Simulation summary

Q: What does GGA-PBE give for cobalt distannide in I4/mcm?
A: The formation energy from the elements is -0.04 eV/atom.

Q: What does r²SCAN+rVV10 give for K3MgH5 in I4/mcm?
A: The magnetic moment per atom is 0.00 μB/atom.

Task: estimate the HSE06 result for zirconium orthogermanate in I41/a.
Answer: calculated E_g 5.78 eV

Q: What does r²SCAN give for SrSc2ThO6 in P4/mmm?
A: The calculated direct band gap is 3.81 eV.

Task: estimate the r²SCAN result for pentalithium aluminate in P-4m2.
Answer: average volume per atom 9.2 Å³/atom
Measurements on Li5AlO4 (Pmmn) find a volume of 9.36 Å³/atom (diffraction).

Task: estimate the r²SCAN+U+rVV10 result for KMnCl3 in Pnma.
Answer: calculated direct band gap 4.14 eV

Task: estimate the r²SCAN result for Ti2MoGe6 in C222.
Answer: formation energy from the elements -0.30 eV/atom

Task: estimate the GGA-PBE result for K2CaHfTe4 in P2/m.
Answer: average volume per atom 35.0 Å³/atom

Q: What does r²SCAN+rVV10 give for Y3RhTe4 in Cc?
A: The formation energy from the elements is -1.48 eV/atom.

Task: estimate the r²SCAN result for Ca3Au2In in Cmmm.
Answer: magnetic moment per atom 0.00 μB/atom

Task: estimate the r²SCAN result for KInSn2S6 in C2/m.
Answer: average volume per atom 28.3 Å³/atom

Q: What does r²SCAN give for Li2LaSb2 in P-3m1 (no spin)?
A: The modulus of rigidity (G) is 10 GPa and the E-modulus is 28 GPa.

Q: What does r²SCAN+U give for BaMnTc2O6 in R3?
A: The average volume per atom is 12.3 Å³/atom.

Task: estimate the r²SCAN+rVV10 result for TlScAlF7 in P-1.
Answer: formation energy from the elements -3.68 eV/atom

Q: What does GGA-PBE give for LiPdRhF6 in P-31c?
A: The site magnetic moment (max.) is 1.24 Bohr magnetons, the net magnetization is 0.00 T and the magnetic energy difference ΔE = E_other − E_FM (lowest-energy other order) is -33 meV per magnetic atom.

Q: What does r²SCANh give for Li2ZnO2 in I-4?
A: The magnetic moment per atom is 0.00 μB/atom.